Task: estimate the GFN1-xTB (tight binding) result for In2PAs (No. 160) (-1.5% (0001) biaxial strain).
Answer: atomic volume 26.8 Å^3/atom

Q: What does GGA-PBE give for Li2BiVO6 (R3) (remark: doubtful: it includes the strain energy of another functional's geometry)?
A: The ΔEf is -1.68 eV per atom.

When NbP (I41md) is measured, the bulk modulus is 207 GPa (synchrotron XRD in a diamond anvil cell).
Task: estimate the SevenNet-l3i5 (machine-learned potential) result for NbP (niobium phosphide) (No. 187).
Answer: bulk modulus K 186 GPa

Q: What does GGA-PBEsol give for an atomically thin sheet of MnSb2F12?
A: The magnetic moment per atom is 0.33 μ_B/atom.

Q: What does mBJ give for ZrSi2GeO8 (No. 2)?
A: The hole effective mass mh* harmonically averaged over directions is 1.899 mₑ.

Task: estimate the GGA-PBE result for a sheet of PbTl2GeTe2 (+2.4% uniaxial strain along a shortest lattice vector, other dimensions held) (remark: doubtful).
Answer: vacuum work function 5.16 eV

Q: What does GGA-PBEsol give for Si5CGe4 (No. 44) (remark: doubtful)?
A: The shear modulus (VRH average) is 64.75 GPa, the Young's modulus E in the Hill approximation is 157.6 GPa, the Poisson's ratio from the Hill-averaged bulk and shear moduli is 0.217, the Vickers hardness HV from an empirical formula is 9.777 GPa, the speed of sound (longitudinal, polycrystalline) is 6.713 km/s and the shear sound speed (polycrystalline) is 4.036 km/s.

Q: What does GGA-PBE give for beta-MgPd3 (No. 221) (remark: doubtful)?
A: The minimum optical phonon frequency ω_min at the Γ point (imaginary modes negative) is 128.8 1/cm.

Q: What does HSE06@PBE give for KMgSb (No. 129) (-1.5% (110) biaxial strain)?
A: The calculated Eg (direct) is 1.933 eV.

Q: What does r2SCAN+rVV10 give for ScCuZn (No. 63)?
A: The density of states within about 0.2 eV of the Fermi energy is 0.513 states/eV per atom.

Q: What does MACE-MPA-0 (machine-learned potential) give for Al3Ta3N8 (Pm) (+0.75% biaxial strain in the (001) plane)?
A: The atomic volume is 13.4 Å^3/atom.

Q: What does MEAM (force field) give for 2H-silver (initial structure: hcp)?
A: The structural energy difference ΔE relative to the fcc phase is 4.61 meV atom⁻¹.

Task: estimate the GGA-PBEsol result for In2AlGaO6 (No. 146) (+0.8% (0001) biaxial strain).
Answer: strain energy Es 1.737 meV atom⁻¹ and ⟨σ∥⟩ (tension positive) 3.147 GPa

Experimentally, Fe (Im-3m) has a shear modulus of 84 GPa (α, bcc), a Young's modulus of 211.4 GPa (293 K, soft iron), a C11 of 237 GPa (bcc, 250 K), a C12 of 141 GPa (α, single crystal) and a C44 of 116 GPa (bcc, 250 K).
Task: estimate the MACE-MPA-0 (machine-learned potential) result for bcc iron.
Answer: shear modulus (VRH average) 98.90 GPa, Young's modulus E in the Hill approximation 255.5 GPa, elastic stiffness c11 292.3 GPa, elastic stiffness c12 160.6 GPa and elastic stiffness c44 129.8 GPa

Q: What does GGA-PBE give for MoAg (Cmmm) (-1% uniaxial strain along [001])?
A: The density of states within about 0.2 eV of the Fermi energy is 0.714 states/eV per atom and the mean Fermi velocity ⟨vF⟩ is 5.624 10⁵ m/s.

Task: estimate the HSE03 result for LuAlO3 (LuAP) (No. 148).
Answer: calculated Eg (direct) 6.560 eV

Experiment gives AlGa2N3 (alloy, P63mc) a band gap of 4.09 eV (film, photoluminescence peak).
Q: What does GGA-PBEsol give for AlGa2N3 (No. 44) (+1.5% (001) biaxial strain)?
A: The calculated energy gap is 2.31 eV.

Task: estimate the GLLB-SC result for CaSnCl4 (P4/nmm) (at 4 GPa).
Answer: hole effective mass mh* harmonically averaged over directions 1.453 mₑ

Q: What does mBJ give for SrAl2ZrO6 (No. 121) (under 10 GPa)?
A: The hole effective mass mh* harmonically averaged over directions is 1.123 mₑ.

Q: What does SevenNet-l3i5+D3(BJ) (machine-learned potential) give for K4SbTaO6 (No. 143) (-1.5% uniaxial deformation along [0001])?
A: The strain energy Es is 1.479 meV atom⁻¹ and the stress along the uniaxial loading direction (positive for tension) is -1.898 GPa.

Task: estimate the GGA-PBEsol result for LaScAl2O6 (No. 44).
Answer: longest Sc bond length in the first coordination shell 2.166 Å

Task: estimate the PBE+D3 result for Sn6C5Ge (No. 156) (under 4 GPa).
Answer: atomic volume 17.6 Å^3/atom

Task: estimate the PBE+D3(BJ) result for SbSeS (No. 12) (constrained to the BiSeS lattice).
Answer: calculated energy gap 0.62 eV

Q: What does rSCAN give for a sheet of AlIn4GaTe3Se3 (remark: doubtful)?
A: The valence band maximum below the vacuum level is 5.75 eV.